How well do first-principles methods describe B18H16S2 (P21/c)?

Volume. Calculations give 10.19 Å³/atom with r²SCAN+rVV10 and 11.33 Å³/atom with r2SCAN. Experiment gives 10.87 Å³/atom (diffraction).